First-principles data

| Crystal | Symmetry | Case | Theory | Remark | Result |
|---|---|---|---|---|---|
| Rb₂Sc₂Te₃S | #160 | - | r2SCAN+rVV10 | - | magnetic moment 0.0 μB per atom |
| BiGeSe₂I | #160 | - | r2SCAN+D4 | - | density 6.32 g/cm³; energy above competing phases 55 meV/atom |
| HfP₂S₆ | #84 | - | r2SCAN+rVV10 | - | volume 23 Å³ per atom |
| η-phase (Nb₃Ni₂Si) | - | (110) face, spin-paired calculation | PBEsol | - | surface energy 2.7 J/m² |
| Ti3C2O2 | R-3m | (0001) surface | r2SCAN+rVV10 | - | work function 5.9 eV |
| MgZn₂Cl₆ | #24 | (100) face | r2SCAN+rVV10 | - | surface energy 0.4 J/m² |
| antiferroelectric orthorhombic PbHfO₃ | - | - | r2SCAN | - | formation energy -2.8 eV per atom |
| LuIr3Sn2 | P6mm | - | r2SCAN | - | magnetic moment 0.0 μB per atom |
| La₃Ga₅SiO₁₄ | #143 | - | r2SCAN | - | magnetic moment 0.0 μB per atom |
| K₂HF | #166 | (10-14) face | r2SCAN | - | surface energy 0.2 J/m² |
| RbAlO₂ | #227 | (331) face | r2SCAN | - | surface energy 1.2 J/m² |
| In3AsTe3 | I-43m | - | r2SCAN+rVV10 | - | density 5.67 g/cm³; energy above competing phases 22 meV/atom; cohesive energy 3.03 eV/atom |
| CsNaLiGaAs₂ | #57 | - | HSE06+D3 | - | volume 23 Å³ per atom |
| Ac₂CuO₄ | #139 | - | r2SCAN | - | bulk modulus 152 GPa |
| PdSn₂ | #140 | - | r2SCAN | - | bulk modulus 92 GPa |
| Li₂CaMgAl₂N₄ | #2 | - | PBEsol ΔSCF, scaled to measurement | - | estimated energy of Ce³⁺'s lowest 4f-5d absorption 1.94 eV |
| Na₃Sc₇Zr₃S₁₅ | #8 | - | r2SCAN | - | volume 21 Å³ per atom |
| GaCl3 | P21/c | (100) surface, against: GaAs | band alignment (HSE06, as a correction to r2SCAN+rVV10) | about 0.4 eV more on a face of like energy | barrier for electrons from GaAs by HSE06 at the most stable face 0.18 eV; limiting barrier from GaAs by HSE06 0.18 eV |
| Ca₂LaTaO₆ | #146 | - | r2SCAN | - | magnetic moment 0.0 μB per atom |
| Lu₂Co₃Ga | #194 | (0001) face | r2SCAN | - | work function 3.1 eV |
| La₃ScNi₄ | #25 | - | r2SCAN | - | density 6.83 g/cm³; energy above competing phases 49 meV/atom; cohesive energy 4.58 eV/atom; states at Fermi level 0.73 per eV per atom |
| TlPa3O8 | R-3m | - | r2SCAN+rVV10 | - | shear modulus 42 GPa; Young's modulus 110 GPa |
| ReIrSi₂ | #4 | - | r2SCAN | - | shear modulus 80 GPa; Young's modulus 213 GPa |
| Ta₂Ni₃Pd₃ | #11 | (001) face, slab: large | BEEF-vdW, on RPBE's structures | - | adsorption energy of C by BEEF-vdW 3.10 eV; adsorption energy of O by BEEF-vdW -1.13 eV; adsorption energy of C less that of O by BEEF-vdW 4.22 eV |
| CdTe | #129 | - | r2SCAN+rVV10 | - | magnetic moment 0.0 μB per atom |
| Rb₂MgZn₂Si₂H₁₀ | #15 | (10-1) face | r2SCAN | - | surface energy 0.2 J/m² |
| Sn₅O₆ | #2 | - | HSE06 | - | theoretical least direct gap 2.31 eV |
| NaAlGeO₄ | #33 | - | r2SCAN | - | formation energy -2.4 eV per atom |
| NaCa6GdF16 | P-6m2 | - | r2SCAN0 | - | formation energy -4.1 eV per atom |
| Ca2Al6O11 | Pnnm | - | r2SCAN | - | shear modulus 65 GPa; Young's modulus 163 GPa |
| MgSc₆Hf(AsO₄)₈ | #121 | (110) face | r2SCAN | - | surface energy 0.7 J/m² |
| Hf₂Al₃C₄ | #194 | (0001) face | RPBE | on the Al side of (0001), next to Al, C and Hf | energy of N2's fragments side by side in RPBE 0.55 eV |